Computed values

ordered W0.5Mo0.5SSe (space group No. 6)
functional: GFN1-xTB (tight binding)
theoretical E_gap: 1.41 eV
experiment: W0.5Mo0.5SSe (alloy, P63/mmc): optical gap = 1.74 eV (nanostructure, UV-Vis absorbance)

LaPtSi (space group I41md)
functional: DFT-PBE
ΔH_f: -1.11 eV/atom

CaLa2BiO6 (calcium lanthanum bismuth oxide) (space group No. 148)
functional: DFT-PBEsol
V/N: 16.2 Å^3/atom

MgLaAlO4 (magnesium lanthanum aluminum oxide) (space group No. 107)
functional: DFT-PBE
effective mass of electrons: 0.34 m_e